{"compound": "LaScTa2O8", "space_group": "C2", "system": "-3% biaxial strain in the (100) plane", "method": "HSE", "calculated minimum vertical band gap [eV]": 5.402}
{"compound": "Mn2FeAl", "space_group": "P4/mmm", "system": "on the lattice of Mn2FeGa", "method": "HSE", "remark": "doubtful: it relaxed to a cell whose proportions differ from the given one's by over 8%; without LO-TO splitting", "top zone-centre optical mode [cm-1]": 299}
{"compound": "cubic AsB", "space_group": "F-43m", "system": "uniaxial strain ε = -2% along [001]", "method": "evGW0@r2SCAN", "calculated minimum vertical band gap [eV]": 4.086, "measured": "unstrained AsB (zinc blende, F-43m): smallest direct gap 4.12 eV (300 K, spectroscopic ellipsometry)"}
{"compound": "orthorhombic Co5Nb", "space_group": "Cmmm", "method": "LDA", "DOS within ~0.2 eV of EF [states/eV per atom]": 1.212, "spin polarization near the Fermi level [%]": -36.41, "largest on-site spin moment [μB]": 1.164}
{"compound": "AgRh2Si", "space_group": "P4/mmm", "method": "r²SCAN", "room-temperature resistivity [micro-ohm cm]": 9}
{"compound": "WTi2SiC4", "space_group": "P3m1", "method": "r2SCAN+rVV10", "DOS within ~0.2 eV of EF [states/eV per atom]": 0.300}
{"compound": "chalcopyrite AlCuSe2", "method": "LC-ωPBE", "cell volume per atom [Å³ per atom]": 21, "measured": "volume 21.54 Å³/atom (diffraction)"}
{"compound": "orthorhombic AlAs3Ga3N", "space_group": "Pmm2", "method": "HSE", "lowest ω_opt(Γ) (< 0 if imaginary) [cm-1]": 73.60}
{"compound": "trigonal Ga2SrTbZn2", "space_group": "P-3m1", "method": "PET-OMat-S (machine-learned potential)", "E_f [eV per atom]": -0.5}
{"compound": "cubic Ba2FeH6", "space_group": "Fm-3m", "method": "TPSSh", "cell volume per atom [Å³ per atom]": 13}
{"compound": "LuAgO", "space_group": "P4/nmm", "method": "GGA-PBEsol", "DOS within ~0.2 eV of EF [states/eV per atom]": 0.162, "Voigt–Reuss–Hill shear modulus [GPa]": 30.49, "isotropic Young's modulus in the Voigt–Reuss–Hill (VRH) scheme [GPa]": 81.44, "second-order elastic constant C11 [GPa]": 130.6, "second-order elastic constant C12 [GPa]": 84.72, "second-order elastic constant C13 [GPa]": 47.55}
{"compound": "SrCaAg2P2", "space_group": "P-3m1", "method": "r²SCAN", "unit-cell parameter a [Å]": 4.364, "unit cell dimension c [Å]": 8.026, "density [g/cc]": 5.085, "mean nearest-neighbour distance [Å]": 2.748}